DFT results

Formula & Symmetry & Case & Functional & Remark & Result & lab value \\
\hline
L21 ScCu$_2$In (110) & - & 11.2 Å film & DFT (PBEsol) & - & surface energy γ 1.53 J m⁻² & - \\
TiSnSSe$_3$ & #6 & Sc$_{\mathrm{Ti}}$, 25% Sc & r2SCAN+D3(BJ) & doubtful & density of states N(E) averaged over approximately E$_F$ ± 0.4 eV 0.253 states/eV per atom & - \\
In$_2$GaSeS$_3$ & #156 & sheet, 2 layers & r2SCAN+D3(BJ) & doubtful & electron work function 4.26 eV & - \\
beta-niobium subcarbide & #162 & - & DFT (LDA) & - & density of states N(E) averaged over approximately E$_F$ ± 0.4 eV 0.480 states/eV per atom & - \\
Li2TaNbO6 & R3 & - & GW (G0W0 from PBE) & - & theoretical bandgap 5.04 eV & - \\
MgZnSi$_2$O$_6$ & #146 & - & DFT (LDA) & doubtful: it includes the strain energy of another functional's geometry & formation energy per atom -2.86 eV per atom & - \\
α-cadmium(II) sulfate (100) & - & 6.6 Å film & DFT (PBE) & - & mean nearest-neighbour distance 1.617 Å; height difference between the highest and lowest nuclei in the film 5.617 Å; minimum interatomic distance 1.484 Å & - \\
Ta2TiC3 & C2/m & (100) surface, 6.6 Å film & DFT (PBEsol) & - & electron work function 3.61 eV & - \\
CaCN2 & R-3m & neutral O interstitial, 32-atom cell, from the pure elements & SevenNet-l3i5 (machine-learned potential) & - & defect formation enthalpy ΔH$_f$ 0.45 eV & - \\
α-silicon nitride & #159 & - & PBE+D3(BJ) & doubtful: it includes the strain energy of another functional's geometry & formation energy per atom -1.21 eV per atom & formation enthalpy = -828.9 kJ/mol (α) \\
Sn$_2$GeSeTe$_2$ & #156 & P$_{\mathrm{Te}}$ (next to 3 Ge and 3 Sn), 1 in 8 & DFT (PBEsol) & - & lattice constant a 4.179 Å; cell parameter along the c axis 10.76 Å; average distance from the dopant site to its 6 nearest neighbors 2.801 Å; volumetric strain based on volume per atom -2.881 % & - \\
PdNi (100) & #12 & 8.5 Å film & DFT (PBEsol) & - & electron work function 5.21 eV & - \\
ZrTi$_3$N$_4$ & #221 & Pb$_{\mathrm{Zr}}$, 1 in 4 & DFT (r2SCAN) & - & substitutional energy 9.00 eV & - \\
CrCS (100) & #31 & 7.2 Å film & DFT (PBEsol) & doubtful: the cell's symmetry or starting geometry may have kept it from a lower structure & surface energy γ 1.05 J m⁻² & - \\
InGa$_3$As$_4$ & #156 & - & DFT (PBEsol) & - & calculated density 5.379 g cm⁻³; mean nearest-neighbour distance 2.476 Å; lattice constant a 4.066 Å; cell parameter along the c axis 13.45 Å; average distance from In to its 4 nearest neighbors 2.583 Å; average distance from Ga to its 4 nearest neighbors 2.475 Å & - \\
NbCoPb (110) & #216 & 10.6 Å film & DFT (PBE) & doubtful: it includes the strain energy of another functional's geometry & surface energy γ 1.64 J m⁻² & - \\
CrPtSe$_4$ & #164 & Sb$_{\mathrm{Se}}$ (next to 3 Cr), 1 in 16 & vdW-DF2 & doubtful: it includes the strain energy of another functional's geometry & substitutional energy 1.21 eV & - \\
Ba$_2$LaAg$_3$O$_7$ & #47 & - & DFT (r2SCAN) & - & density of states N(E) averaged over approximately E$_F$ ± 0.4 eV 0.181 states/eV per atom & - \\
wurtzite GaAs & P63mc & (11-20) surface, 10.0 Å film & PBE+D3 & - & valence band maximum below the vacuum level 5.08 eV & GaAs (F-43m): ionisation energy = 5.5 eV (photoemission threshold) \\
AlInGaPSb$_2$ (110) & #20 & 5.7 Å film & PBE0@PBE & - & valence band maximum below the vacuum level 5.11 eV & - \\
BNbO$_4$ & #141 & - & DFT (PBEsol) & - & volume 8.8 Å³ per atom & volume = 8.81 Å³/atom (diffraction) \\
CoCu & C2/m & (100) surface, 8.2 Å film & MEAM (force field) & - & surface energy γ 1.40 J m⁻² & - \\
MoSeTe & #164 & sheet, 4 layers & DFT (PBEsol) & - & hole effective mass (harmonic mean over directions) 0.770 mₑ & - \\
PtHgSi$_2$ & #164 & - & DFT (PBEsol) & - & volume 18.7 Å³ per atom & - \\